{"compound": "Co4ThLa", "space_group": "#160", "method": "r2SCAN", "energy of formation [eV/atom]": 0.02}
{"compound": "TcCd15Hg16O16Se16", "space_group": "#1", "method": "r2SCAN", "volume [Å³/atom]": 21.6}
{"compound": "Cu2VO7As", "space_group": "#9", "method": "r²SCAN+U+rVV10", "largest atomic moment [μB]": 0.73, "magnetisation [T]": 0.00, "lead of parallel spins over the best other order [meV per magnetic atom]": -5}
{"compound": "β-Ga2O3", "space_group": "#12", "system": "phosphorus in an interstitial position (P_i)", "method": "the study of a defect (r²SCAN, against HSE06's band edges)", "defect's formation energy in mid-gap, under the growth that favours it [eV]": 0.96, "interstitial's formation energy in mid-gap, from its element [eV]": 0.31}
{"compound": "B1 CrN", "system": "hydrogen in an interstitial position (H_i)", "method": "r2SCAN", "binding energy of one added H atom [eV]": -2.17, "volume that one added H atom takes up [Å³]": 4.2, "change of the cell's net moment with one H atom added [μB]": 0.10}
{"compound": "Ba2TaS4", "space_group": "I4/mmm", "method": "r²SCAN+rVV10", "energy of formation [eV/atom]": -1.94}
{"compound": "Ga6Fe6Li", "space_group": "#71", "system": "(110) facet", "method": "r2SCAN", "surface energy [J/m2]": 1.75}
{"compound": "Ca3Co2Sn7", "space_group": "Cmmm", "method": "r2SCAN", "energy of formation [eV/atom]": -0.33}
{"compound": "Zr7O11N2", "space_group": "#1", "system": "neutral vacancy on the oxygen sublattice (V_O), oxygen chemical potential at its upper limit", "method": "r2SCAN", "defect formation energy [eV]": 5.63}
{"compound": "B2 CuY", "system": "(111) facet", "method": "r²SCAN+rVV10", "surface energy [J/m2]": 1.46}
{"compound": "Ba16CuGe15Si16", "space_group": "R3", "method": "r2SCAN", "shear modulus [GPa]": 32, "Young's modulus [GPa]": 79}
{"compound": "L12 Pt3Fe", "method": "r2SCAN", "energy of formation [eV/atom]": -0.30, "expt.": "formation enthalpy -82.6 kJ/mol (give or take 0.024)"}
{"compound": "Al7Co2Fe2", "space_group": "#166", "method": "r2SCAN", "bulk modulus [GPa]": 109}
{"compound": "Hf8Cr8PbAg7S32", "space_group": "#42", "method": "r2SCAN", "remark": "the magnetic order is undecided", "largest atomic moment [μB]": 2.89, "magnetisation [T]": 0.25, "size of the spin polarisation at Fermi level [%]": 75, "lead of parallel spins over the best other order [meV per magnetic atom]": 2}
{"compound": "Zr3HfC4", "space_group": "#221", "method": "PBEsol", "energy of formation [eV/atom]": -0.94}
{"compound": "defect chalcopyrite Al2HgTe4", "method": "r²SCAN+rVV10", "energy of the cheapest swap of two unlike atoms [eV]": 0.39}